formula  symmetry  system  functional  remark  result  measured
W2MoTe2SSe3  -  2D sheet, biaxially strained in plane by -0.75%  DFT (PBE)  doubtful  ionization potential 4.90 eV  -
HfTi3O8  P2/m  -1% biaxial strain in the (001) plane  DFT (PBEsol)  -  longest distance from Hf to its first shell of neighbours 2.083 Å; strain normal to the (001) plane 1.257 %  -
La2NiSiO6  P4/mmm, tetragonal  -  DFT (PBEsol)  not the ground state  density of states within about 0.2 eV of the Fermi level 0.159 states/eV per atom; spin polarisation near the Fermi level -58.09 %; largest spin moment on one atom 0.413 μB  -
MgHg5S6  P3m1, trigonal  -  DFT (PBEsol)  -  volume 25.0 Å³/atom  -
ordered TaSi0.5Ge0.5  Pmm2, orthorhombic  uniaxial strain ∥ [010]: +0.5%  PET-OMAD-S (machine-learned potential)  without LO-TO splitting  highest zone-center phonon 376 cm-1  -
HfTa3Si4  Pmmm, orthorhombic  -  r2SCAN meta-GGA  -  formation energy -0.28 eV/atom  -
ordered AlSb0.25As0.75  P-43m, cubic  -  PET-OMAD-S (machine-learned potential)  -  volume 24.4 Å³/atom  -
HfSiO4  F-43m, cubic  under biaxial strain of -1.6% in the (001) plane  r2SCAN meta-GGA  -  theoretical band gap 5.33 eV  unstrained HfSiO4 (amorphous): band gap 6.0 eV
hexagonal VB2  -  -  DFT (PBE)  -  volume 7.9 Å³/atom  volume 7.93 Å³/atom (295 K, diffraction)
Sr2ZnTeO6  C2/m, monoclinic  under biaxial strain of +1.5% in the (001) plane  DFT (PBEsol)  -  energy relative to the unstrained cell 3.950 meV/atom; mean in-plane stress, positive in tension 3.533 GPa  -
ZnSnAs2  P-4m2, tetragonal  -  PBE+D3(BJ)  -  formation energy -0.12 eV/atom  ZnSnAs2 (I-42d): formation enthalpy -0.152 eV/atom
ordered PdSn0.75Si0.25  R3, rhombohedral  -  PET-MAD-S 1.6 (machine-learned potential)  -  formation energy -0.35 eV/atom  -
Co3Au  Pm-3m  +4.5% uniaxial strain along [111]  optB88-vdW  -  magnetic moment 1.25 μB/atom  -
Sc3GaSi  Pm-3m, cubic  -  PET-OMAD-S (machine-learned potential)  -  formation energy -0.19 eV/atom  -
InBSb2  P-4m2, tetragonal  -  PET-OMat-S (machine-learned potential)  -  volume 26.5 Å³/atom  -
cubic perovskite CsCaCl3  Pm-3m  -3% biaxial strain in the (110) plane  DFT-LDA  -  lowest optical phonon at the zone centre (negative if imaginary) 31.20 cm⁻¹  -